Calculated properties

TaNbC2 (R-3m), +2.25% uniaxial strain along [0001] by MACE-MPA-0 (machine-learned potential) -> atomic volume 11.4 A^3/atom
HfS2, 2D sheet, uniaxial strain of +1.5% in the sheet plane, transverse to the shortest primitive vector by DFT (PBE) -> strain energy E_s 2.084 meV/atom, in-plane uniaxial stress (+ tensile, − compressive) 1.157 N/m
SnZrS2Se2, 2D sheet, biaxially strained in plane by +1.2% by WC -> work function Φ 6.10 eV
Pb2SnGe (P-4m2), -2% uniaxial strain along [110] by LAK -> density of states within about 0.2 eV of the Fermi energy 0.202 states/eV per atom, Fermi-surface average of v_F 6.361 10⁵ m/s, strain energy E_s 1.124 meV/atom, σ (uniaxial, tension positive) -0.514 GPa
SiO2 (P6222) by BKS (force field) -> relative energy E_rel (reference: I4/mmm structure) -100.0 meV/atom
GeBi2Sb2Te7 (P3m1, No. 156), +1.5% biaxial strain parallel to (0001) by rev-vdW-DF2 -> lattice strain perpendicular to the (0001) planes -1.617 %
ordered W0.5Mo0.5Te2 (P3m1, No. 156) by DFT-LDA (remark: doubtful: it includes the strain energy of another functional's geometry) -> ΔE relative to the P-3m1 configuration -0.132 meV/atom
PbCr4O8 (R-3m, No. 166) by r2SCAN meta-GGA -> total magnetic moment per atom 0.77 μB per atom
rhombohedral GaLaO3, -1.5% biaxial strain parallel to (0001) by PET-OMAD-S (machine-learned potential) -> atomic volume 11.7 A^3/atom; vs expt.: unstrained GaLaO3 (R-3c): volume 11.91 Å³/atom (diffraction)
LuAlO3 (P3m1, No. 156) by DFT (PBEsol) (remark: doubtful) -> theoretical band gap 3.03 eV
Co5Ca2C4 (Fmmm, No. 69) by DFT (PBE) -> unit cell dimension a 4.960 Å, cell parameter along the b axis 9.606 Å, cell parameter along the c axis 9.956 Å
CoAgGe2O6 (C2/c, No. 15) by PBE+U -> ΔH_f -1.57 eV atom⁻¹
HfPtS2Se2 (Pm), -1% uniaxial strain along [010] by PBE+D3(BJ) -> lowest zone-center optical phonon frequency (negative if imaginary) 76.41 cm-1
ordered Sb2P1.5As1.5Al (P3m1, No. 156), at 1 gigapascals by PBE+D3(BJ) -> unit cell dimension a 3.841 Å, cell parameter along the c axis 24.71 Å, density ρ 4.517 g/cm³, average nearest-neighbour interatomic distance 2.524 Å, shortest Sb nearest-neighbour distance 2.612 Å, maximum distance from Sb to its first-shell neighbors 2.694 Å
nitratine (NaNO3) (R-3c, No. 167) by DFT (PBE) (remark: doubtful: the differences between the cells may be largely numerical noise or rounding) -> electron band mass 2.45 m₀
Nb4KO5F (P4/mmm, No. 123), applied [100]–[001] shear of +1.8% by r2SCAN meta-GGA -> density of states within about 0.4 eV of the Fermi energy 0.202 states/eV per atom, strain energy E_s 0.778 meV/atom, shear stress 1.053 GPa
NiCoFe2 (P2/m, No. 10) by EAM (force field) -> bulk modulus B 160 GPa
CdHfSi2O7 (C2), -2.4% biaxial strain in the (100) plane, other dimensions held by DFT (PBEsol) -> electron band mass 0.48 m₀
ordered GaTe0.5S0.5 (R-3m, No. 166), +0.5% biaxial strain parallel to (10-10) by r2SCAN meta-GGA -> unit cell dimension a 3.931 Å, cell parameter along the c axis 19.23 Å, density ρ 5.762 g/cm³, average nearest-neighbour interatomic distance 2.726 Å, shortest S nearest-neighbour distance 2.677 Å, maximum distance from S to its first-shell neighbors 2.703 Å
CuZn4O5 (R3m) by DFT (PBEsol) -> density of states within about 0.2 eV of the Fermi energy 0.318 states/eV per atom, spin polarisation near the Fermi level -28.61 %, maximum local spin moment 0.235 μ_B
ordered LiTa0.5Nb0.5O3 (R3, No. 146), +2.25% biaxial strain parallel to (10-10), zero out-of-plane strain by RPBE -> strain energy E_s 6.186 meV/atom, mean in-plane stress (negative in compression) 3.449 GPa
LiC (Immm), +2.4% biaxial strain in the (001) plane, other dimensions held by HSE06@PBE -> theoretical band gap 4.68 eV
NbBiO4 (Cmmm, No. 65) by GW (G0W0 from PBE) -> theoretical band gap 2.08 eV; vs expt.: NbBiO4 (phase not stated): band gap 2.6 eV
CrFeAg2F7 (Imma, No. 74) by r2SCAN meta-GGA -> maximum local spin moment 3.750 μ_B
W3HfSi8 (Cmmm, No. 65) by DFT (PBEsol) (remark: doubtful: the k-mesh, or the interpolation on it, may be too coarse) -> density of states within about 0.4 eV of the Fermi energy 0.231 states/eV per atom
ordered Al0.25Sc0.5In0.125Ga0.125N (Cmmm, No. 65) by DFT (PBEsol) -> ΔH_f -1.28 eV atom⁻¹
MnCoBr4, 2D sheet by DFT (PBEsol) -> maximum local spin moment 4.281 μ_B
GeSn2C3 (P3m1, No. 156) by rev-vdW-DF2 -> unit cell dimension a 3.057 Å, cell parameter along the c axis 11.35 Å, density ρ 6.257 g/cm³, average nearest-neighbour interatomic distance 1.984 Å, shortest C nearest-neighbour distance 1.448 Å, maximum distance from C to its first-shell neighbors 1.848 Å
AlCuCl2Br2 (Cm, No. 8), +2% strain along [010], no Poisson relaxation by DFT-LDA (remark: doubtful) -> direction-averaged hole mass m_h (harmonic mean) 2.479 m₀
LuScSi2O7 (C2), -2.25% uniaxial strain along [100] by LAK -> theoretical minimum direct energy gap 5.441 eV
SnSrF4 (P21, No. 4) by HSEsol -> theoretical minimum direct energy gap 4.732 eV
Hf2LaNaO6 (Fm-3m, No. 225) by DFT (PBEsol) -> atomic volume 13.3 A^3/atom